DFT results

| Formula | Symmetry | System | Method | Result | experimental value |
|---|---|---|---|---|---|
| KTaN2 | I-42d | - | HSE06 | computed direct band gap 3.68 eV | KTaN2 (Pbca): band gap = 2.5 eV (powder, diffuse reflectance) |
| Zn₂Sn₂SbP₃ | C2 | - | HSE06 | computed direct band gap 1.06 eV; computed band gap with SOC 0.99 eV | - |
| Ni11B8 | Pbam | - | r2SCAN | atomic volume 8 Å3/atom | - |
| MnCo₅Pt₄ | Cmcm | - | r2SCAN | atomic volume 13 Å3/atom | - |
| BaNbReO₇ | P2₁ | - | r2SCAN | computed direct band gap 3.27 eV | - |
| GeSb₄Se₄ | P3̄m1 | - | r2SCAN+D4 | degree of elongation of the equilibrium particle shape 1; degree of flatness of the equilibrium particle shape 2.74; Wulff area ratio A_{hkl}/A_total for the dominant form 58 %; surface energy weighted by Wulff facet area fractions 0.28 J m⁻²; formation energy E_f of 5 nm NPs -0.097 eV atom⁻¹ | - |
| Th2Tc2CoNiSi4 | Ibam | - | r2SCAN | modulus of rigidity (G) 72 GPa; Young's modulus 188 GPa | - |
| perovskite CdSnO₃ | - | (014) surface plane | r2SCAN | γ_surf 1.4 J m⁻² | - |
| SnSeS | F4̄3m | - | r2SCAN+rVV10 | ΔHf -0.5 eV atom⁻¹ | - |
| DyRuBeSi | P2₁/m | - | r2SCAN | ΔHf -0.6 eV atom⁻¹ | - |
| ZrMo₂O₈ | C2/c | (001) surface plane | r2SCAN | γ_surf 0.6 J m⁻² | - |
| HfZr4Ti2TcSe16 | C2/m | (001) surface | r2SCAN+rVV10 | work function 5.6 eV | - |
| orthorhombic MoO₃ | - | - | r2SCAN | modulus of rigidity (G) 38 GPa; Young's modulus 88 GPa | - |
| NaTaTe2 | P31m | - | r2SCAN+rVV10 | ΔHf -0.6 eV atom⁻¹ | - |
| BaMoO4 | Ia-3d | - | r2SCAN+U+rVV10 | modulus of rigidity (G) 16 GPa; Young's modulus 42 GPa | - |
| HgSn₁₁Se₂₂ | P1̄ | - | r2SCAN+rVV10 | modulus of rigidity (G) 14 GPa; Young's modulus 35 GPa | - |